Computed values

Q: What does r2SCAN give for Nb4AlC3 (space group P63/mmc) (remark: without LO-TO splitting)?
A: The ω_max(Γ) is 663 1/cm.

Task: estimate the r²SCAN with spin–orbit coupling result for electrons as charge carriers in cubic Rb2PtCl6 (rubidium hexachloroplatinate(IV)) (space group Fm-3m).
Answer: Seebeck coefficient at 900 K and a carrier concentration of 1e+18 cm⁻³ -688 μV K⁻¹, Seebeck coefficient at 900 K and a carrier concentration of 1e+19 cm⁻³ -490 μV K⁻¹, Seebeck coefficient at 900 K and a carrier concentration of 1e+20 cm⁻³ -294 μV K⁻¹ and Seebeck coefficient at 900 K and a carrier concentration of 1e+21 cm⁻³ -114 μV K⁻¹

Task: estimate the r2SCAN result for hexagonal Sr6MnN5 (space group P6_3/mcm) (at 600 kelvin).
Answer: median free path of the heat carriers 9.4 nm, median heat-carrier speed 2.6 km s⁻¹ and median relaxation time of heat-carrying phonons 3.4 ps

Q: What does r2SCAN give for orthorhombic-II hafnium dioxide (at 300 kelvin)?
A: The median free path of the heat carriers is 11 nm, the median heat-carrier speed is 2.6 km s⁻¹ and the median relaxation time of heat-carrying phonons is 4.7 ps.

Task: estimate the r2SCAN result for Dy2SnS5 (space group Pbam).
Answer: square root of the per-axis mean-square displacement (MSD) of Dy at 0 K 0.034 Å, square root of the per-axis mean-square displacement (MSD) of Sn at 0 K 0.036 Å and square root of the per-axis mean-square displacement (MSD) of S at 0 K 0.049 Å

Q: What does r²SCAN+rVV10 and r²SCAN give for tetragonal AgPb4O4Cl (space group P4/n)?
A: The ⟨ħω_LO⟩ is 41 meV.

Task: estimate the r2SCAN result for rhombohedral Pb2ZrTiO6 (lead zirconate titanate 50/50) (space group R3m).
Answer: most intense Raman peak 253 1/cm, integrated intensity of the strongest Raman line as a percentage of the total 23, Raman efficiency (strongest line) 550 ×10⁻⁹ per cm per sr, sum of the scattering efficiencies of all Raman lines 2400 ×10⁻⁹ per cm per sr and isotropic average of the electronic dielectric tensor 6.11
Measurements on PbZr0.5Ti0.5O3 (perovskite, P4mm) find an electronic permittivity of 5.64 (film, spectroscopic ellipsometry).

Q: What does r2SCAN give for tetragonal Ti4CoBi2 (space group I4/mcm)?
A: The high-frequency edge of the phonon DOS is 347 1/cm, the phonon band center is 158 1/cm, the Debye temperature θ_D from the average phonon frequency is 303 K, the largest gap in the phonon spectrum is 0 1/cm, the vibrational zero-point energy is 29.4 meV atom⁻¹ and the constant-volume specific heat capacity at 298 K is 0.247 J/(g K).